DFT results

- BaAuIn2Ge (I4mm): SevenNet-0 (machine-learned potential) (remark: without LO-TO splitting) highest-frequency Γ mode without LO–TO splitting 132 1/cm
- zinc-blende Si0.5Ge0.5, at 6 GPa: PET-OMAD-S (machine-learned potential) (remark: without LO-TO splitting) highest-frequency Γ mode without LO–TO splitting 432 1/cm; vs experiment: Si0.5Ge0.5 (diamond-type random alloy, Fd-3m): highest zone-centre phonon = 490 cm⁻¹ (film, 300 K, Raman scattering)
- Cd2MnS3 (#186): HSE06 (remark: not the ground state; without LO-TO splitting) highest-frequency Γ mode without LO–TO splitting 324 1/cm
- CuGa3P2S2 (#115): r²SCAN (remark: without LO-TO splitting) highest-frequency Γ mode without LO–TO splitting 391 1/cm
- In5GaSb6 (#156): r²SCAN (remark: without LO-TO splitting) highest-frequency Γ mode without LO–TO splitting 200 1/cm
- ordered Mg0.2Zn0.8S0.6Se0.4 (#160), +1.2% uniaxial strain along [1-100]: PBEsol (remark: without LO-TO splitting) highest-frequency Γ mode without LO–TO splitting 377 1/cm
- FeMn (#221): HSE06 (remark: doubtful; without LO-TO splitting) highest-frequency Γ mode without LO–TO splitting 237 1/cm
- SbSeH (#2): rVV10 (remark: without LO-TO splitting) highest-frequency Γ mode without LO–TO splitting 4190 1/cm
- Lu3As2S (#164): HSE06 (remark: without LO-TO splitting) highest-frequency Γ mode without LO–TO splitting 266 1/cm
- Ba2ScAsO6 (#225): SOGGA (remark: without LO-TO splitting) highest-frequency Γ mode without LO–TO splitting 726 1/cm
- BaSrCa2Li (#123): PET-OMat-S (machine-learned potential) (remark: without LO-TO splitting) highest-frequency Γ mode without LO–TO splitting 307 1/cm
- Ba2IrO4 (#139), +1% biaxial strain in the (110) plane, other dimensions held: HSE06 (remark: without LO-TO splitting) highest-frequency Γ mode without LO–TO splitting 559 1/cm
- Ta2V2CN3 (#6): PBEsol (remark: without LO-TO splitting) highest-frequency Γ mode without LO–TO splitting 713 1/cm
- LaYO3 (#74): PBEsol (remark: without LO-TO splitting) highest-frequency Γ mode without LO–TO splitting 631 1/cm
- wurtz-stannite Ag2CdSiS4: PBE0-1/3 (remark: without LO-TO splitting) highest-frequency Γ mode without LO–TO splitting 540 1/cm
- Zr3SiO8 (#121): r²SCAN (remark: without LO-TO splitting) highest-frequency Γ mode without LO–TO splitting 847 1/cm
- Hf2V3Co (R-3m), +2% uniaxial strain along [11-20], other dimensions held: HSE06 (remark: without LO-TO splitting) highest-frequency Γ mode without LO–TO splitting 323 1/cm
- ordered Mg0.5Cd1.5Pd (#191): PET-OMat-S (machine-learned potential) (remark: without LO-TO splitting) highest-frequency Γ mode without LO–TO splitting 227 1/cm
- Cd2Zn3S2Te3 (R3m), at 1.5 GPa: Stillinger-Weber (force field) (remark: without LO-TO splitting) highest-frequency Γ mode without LO–TO splitting 424 1/cm
- half-Heusler ZrRhBi, +2% biaxial strain in the (001) plane, other dimensions held: PBEsol (remark: without LO-TO splitting) highest-frequency Γ mode without LO–TO splitting 182 1/cm
- Bi2O2Se (#139), at 2.5 GPa: PBEsol (remark: without LO-TO splitting) highest-frequency Γ mode without LO–TO splitting 447 1/cm
- Mg3BN3 (#123): PBEsol (remark: without LO-TO splitting) highest-frequency Γ mode without LO–TO splitting 1741 1/cm
- Ti2RuMoC4 (#10): PBEsol (remark: without LO-TO splitting) highest-frequency Γ mode without LO–TO splitting 736 1/cm
- MnHfF6 (#148): PET-OMat-S (machine-learned potential) (remark: without LO-TO splitting) highest-frequency Γ mode without LO–TO splitting 636 1/cm